Computed values

Q: What does PBEsol give for Cd2HgZnS4 (space group Amm2, orthorhombic)?
A: The density ρ is 5.470 g/cm3, the ⟨dNN⟩ is 2.430 angstrom, the cell length a is 4.039 angstrom, the b is 8.110 angstrom, the c-axis lattice parameter is 11.47 angstrom and the average distance from Cd to its 4 nearest neighbors is 2.521 angstrom.

Q: What does PBE give for ordered Ba0.25Sr0.75Si2 (space group R32, rhombohedral)?
A: The density ρ is 3.598 g/cm3, the ⟨dNN⟩ is 2.698 angstrom, the cell length a is 9.366 angstrom, the c-axis lattice parameter is 11.39 angstrom, the average distance from Ba to its 8 nearest neighbors is 3.355 angstrom and the average distance from Sr to its 8 nearest neighbors is 3.313 angstrom.

Q: What does PBE give for MoAu5 (space group P-3m1)?
A: The density ρ is 16.99 g/cm3, the ⟨dNN⟩ is 2.788 angstrom, the cell length a is 4.643 angstrom, the c-axis lattice parameter is 5.658 angstrom, the average distance from Mo to its 8 nearest neighbors is 2.845 angstrom and the average distance from Au to its 8 nearest neighbors is 2.838 angstrom.

Q: What does PBEsol give for NiRu3Si8 (space group Pm-3m, cubic)?
A: The density ρ is 5.631 g/cm3, the ⟨dNN⟩ is 2.345 angstrom, the cell length a is 5.572 angstrom, the average distance from Ni to its 8 nearest neighbors is 2.310 angstrom and the average distance from Ru to its 8 nearest neighbors is 2.449 angstrom.

Task: estimate the PBE+D3(BJ) result for Mg4I5Br3 (space group Cm).
Answer: density ρ 4.322 g/cm3, ⟨dNN⟩ 2.780 angstrom, cell length a 13.84 angstrom, b 8.037 angstrom, c-axis lattice parameter 6.713 angstrom and angle between the a and c axes of the conventional cell 91.75 degrees

Q: What does PBE give for Ni6PGa2 (space group P-62m)?
A: The density ρ is 8.158 g/cm3, the ⟨dNN⟩ is 2.318 angstrom, the cell length a is 6.307 angstrom, the c-axis lattice parameter is 3.088 angstrom and the average distance from Ga to its 9 nearest neighbors is 2.470 angstrom.

Task: estimate the PBE result for Bi3AsAl4O12 (space group R3m).
Answer: density ρ 7.163 g/cm3, ⟨dNN⟩ 1.920 angstrom, cell length a 10.84 angstrom, c-axis lattice parameter 6.849 angstrom, average distance from Bi to its 3 nearest neighbors 2.268 angstrom and average distance from As to its 3 nearest neighbors 1.874 angstrom

Task: estimate the PBEsol result for Sc3Al2InN6 (space group Pmm2).
Answer: density ρ 5.087 g/cm3, ⟨dNN⟩ 2.126 angstrom, cell length a 3.081 angstrom, b 4.447 angstrom, c-axis lattice parameter 9.239 angstrom and average distance from In to its 6 nearest neighbors 2.260 angstrom

Q: What does PBEsol give for TaNbP2 (space group Pc)?
A: The density ρ is 8.993 g/cm3, the ⟨dNN⟩ is 2.513 angstrom, the cell length a is 4.688 angstrom, the b is 4.688 angstrom, the c-axis lattice parameter is 6.110 angstrom and the angle between the a and c axes of the conventional cell is 112.6 degrees.

Q: What does LDA give for Ni2Cu3Au3 (space group P2/m, monoclinic)?
A: The density ρ is 14.49 g/cm3, the ⟨dNN⟩ is 2.538 angstrom, the cell length a is 4.429 angstrom, the b is 2.718 angstrom, the c-axis lattice parameter is 8.832 angstrom and the angle between the a and c axes of the conventional cell is 104.4 degrees.

Q: What does PBE give for ZrGe2Si3N8 (space group C2/m)?
A: The density ρ is 5.115 g/cm3, the ⟨dNN⟩ is 1.876 angstrom, the cell length a is 10.10 angstrom, the b is 5.815 angstrom, the c-axis lattice parameter is 5.843 angstrom and the angle between the a and c axes of the conventional cell is 125.1 degrees.

Q: What does r2SCAN+D3(BJ) give for Hf2SnS2Se4 (space group Cm, monoclinic)?
A: The density ρ is 6.379 g/cm3, the ⟨dNN⟩ is 2.595 angstrom, the cell length a is 13.98 angstrom, the b is 3.719 angstrom, the c-axis lattice parameter is 8.893 angstrom and the angle between the a and c axes of the conventional cell is 105.5 degrees.

Task: estimate the PBE result for Sn4GeC3 (space group P-43m).
Answer: density ρ 6.269 g/cm3, ⟨dNN⟩ 2.300 angstrom, cell length a 5.367 angstrom, average distance from C to its 4 nearest neighbors 2.271 angstrom and average distance from Ge to its 4 nearest neighbors 2.502 angstrom

Measurements on LiNbO3 (R3c) find a density of 4.64 g/cm³ (trigonal 3m, single crystal) and a = 5.148, c = 13.848 Å (powder XRD).
Q: What does PBEsol give for ferroelectric LiNbO3 (space group R3c)?
A: The density ρ is 4.673 g/cm3, the ⟨dNN⟩ is 1.917 angstrom, the cell length a is 5.133 angstrom, the c-axis lattice parameter is 13.81 angstrom and the average distance from Nb to its 6 nearest neighbors is 1.997 angstrom.

Q: What does PBE give for ordered Mg0.75Zn0.25O (space group Pm-3m, cubic)?
A: The density ρ is 4.307 g/cm3, the ⟨dNN⟩ is 2.136 angstrom, the cell length a is 4.273 angstrom, the average distance from Mg to its 6 nearest neighbors is 2.136 angstrom and the average distance from Zn to its 6 nearest neighbors is 2.136 angstrom.

Task: estimate the PBEsol result for CoNiH2 (space group P4/mmm, tetragonal).
Answer: density ρ 8.044 g/cm3, ⟨dNN⟩ 1.827 angstrom, average distance from Ni to its 6 nearest neighbors 1.835 angstrom and average distance from Co to its 6 nearest neighbors 1.835 angstrom

Task: estimate the PBEsol result for LiCuIn2Te4 (space group I-4).
Answer: density ρ 5.459 g/cm3, ⟨dNN⟩ 2.638 angstrom, cell length a 6.254 angstrom, c-axis lattice parameter 12.61 angstrom, average distance from Cu to its 4 nearest neighbors 2.558 angstrom and average distance from Li to its 4 nearest neighbors 2.700 angstrom

Q: What does PBE give for Ba2HFCl2 (space group P-4m2, tetragonal)?
A: The density ρ is 4.222 g/cm3, the ⟨dNN⟩ is 2.868 angstrom, the average distance from F to its 4 nearest neighbors is 2.677 angstrom and the average distance from H to its 4 nearest neighbors is 2.677 angstrom.

Q: What does LDA give for Li2N2SO5 (space group C2, monoclinic)?
A: The density ρ is 2.398 g/cm3, the ⟨dNN⟩ is 1.437 angstrom, the cell length a is 8.690 angstrom, the b is 4.820 angstrom, the c-axis lattice parameter is 5.882 angstrom and the angle between the a and c axes of the conventional cell is 120.1 degrees.

Task: estimate the PBE result for Mg2SnSiN4 (space group P21).
Answer: density ρ 4.203 g/cm3, ⟨dNN⟩ 1.914 angstrom, cell length a 5.669 angstrom, b 5.186 angstrom, c-axis lattice parameter 6.758 angstrom and angle between the a and c axes of the conventional cell 90.38 degrees

Task: estimate the PBE result for Ti2TaNbSi2Ge2 (space group Pmm2, orthorhombic).
Answer: density ρ 7.431 g/cm3, ⟨dNN⟩ 2.582 angstrom, cell length a 3.620 angstrom, b 4.651 angstrom, c-axis lattice parameter 7.578 angstrom and average distance from Nb to its 12 nearest neighbors 2.858 angstrom

Task: estimate the r2SCAN result for SrMgC2O6 (space group Pmc21, orthorhombic).
Answer: density ρ 3.441 g/cm3, ⟨dNN⟩ 1.490 angstrom, cell length a 5.053 angstrom, b 6.494 angstrom, c-axis lattice parameter 6.821 angstrom and average distance from Mg to its 7 nearest neighbors 2.266 angstrom

Q: What does PBEsol give for ordered ZnTe0.75Se0.25 (space group P-43m, cubic)?
A: The density ρ is 5.661 g/cm3, the ⟨dNN⟩ is 2.535 angstrom, the cell length a is 5.964 angstrom, the average distance from Te to its 4 nearest neighbors is 2.616 angstrom and the average distance from Se to its 4 nearest neighbors is 2.487 angstrom.

Q: What does PBE give for Hf2ZrSnO8 (space group I-42m, tetragonal)?
A: The density ρ is 8.355 g/cm3, the ⟨dNN⟩ is 2.045 angstrom, the cell length a is 5.103 angstrom, the c-axis lattice parameter is 10.61 angstrom, the average distance from Zr to its 4 nearest neighbors is 2.149 angstrom and the average distance from Sn to its 4 nearest neighbors is 2.001 angstrom.

Q: What does PBEsol give for Li3Ga2AlS6 (space group C2/m)?
A: The density ρ is 3.290 g/cm3, the ⟨dNN⟩ is 2.469 angstrom, the cell length a is 6.066 angstrom, the b is 10.51 angstrom, the c-axis lattice parameter is 6.343 angstrom and the angle between the a and c axes of the conventional cell is 108.6 degrees.

Q: What does PBEsol give for LaAlFe2O6 (space group R32)?
A: The density ρ is 5.951 g/cm3, the ⟨dNN⟩ is 1.895 angstrom, the cell length a is 5.200 angstrom, the c-axis lattice parameter is 13.35 angstrom, the average distance from La to its 9 nearest neighbors is 2.630 angstrom and the average distance from Al to its 9 nearest neighbors is 2.407 angstrom.

Q: What does PBE give for ScAlPb4Nb2O12 (space group Amm2, orthorhombic)?
A: The density ρ is 7.933 g/cm3, the ⟨dNN⟩ is 2.043 angstrom, the cell length a is 8.093 angstrom, the b is 7.971 angstrom, the c-axis lattice parameter is 8.297 angstrom and the average distance from Sc to its 5 nearest neighbors is 2.089 angstrom.

Task: estimate the PBE result for K3RbSeS4 (space group R3m).
Answer: density ρ 2.327 g/cm3, ⟨dNN⟩ 2.782 angstrom, cell length a 9.447 angstrom, c-axis lattice parameter 11.35 angstrom, average distance from Rb to its 7 nearest neighbors 3.405 angstrom and average distance from K to its 7 nearest neighbors 3.351 angstrom

Q: What does PBE give for Cu2AlGaS4 (space group I-4, tetragonal)?
A: The density ρ is 3.861 g/cm3, the ⟨dNN⟩ is 2.296 angstrom, the cell length a is 5.349 angstrom, the c-axis lattice parameter is 10.58 angstrom, the average distance from Al to its 4 nearest neighbors is 2.284 angstrom and the average distance from Ga to its 4 nearest neighbors is 2.318 angstrom.

Measurements on GeNi2O4 (Fd-3m) find a = 8.22 Å (spinel).
Q: What does PBE give for spinel GeNi2O4?
A: The density ρ is 5.869 g/cm3, the ⟨dNN⟩ is 1.887 angstrom, the cell length a is 8.315 angstrom and the average distance from Ge to its 4 nearest neighbors is 1.813 angstrom.

As measured, SiC (α, P63mc) has a density of 3.2 g/cm³ (ceramic, sintered).
Task: estimate the r2SCAN result for SiC (space group Cm).
Answer: density ρ 3.016 g/cm3, ⟨dNN⟩ 1.809 angstrom, cell length a 11.37 angstrom, b 3.093 angstrom, c-axis lattice parameter 5.071 angstrom and angle between the a and c axes of the conventional cell 98.14 degrees

Task: estimate the PBE result for Pt3ZnS6 (space group Cmmm, orthorhombic).
Answer: density ρ 7.475 g/cm3, ⟨dNN⟩ 2.375 angstrom, cell length a 8.563 angstrom, b 11.82 angstrom, c-axis lattice parameter 3.700 angstrom and average distance from S to its 3 nearest neighbors 2.404 angstrom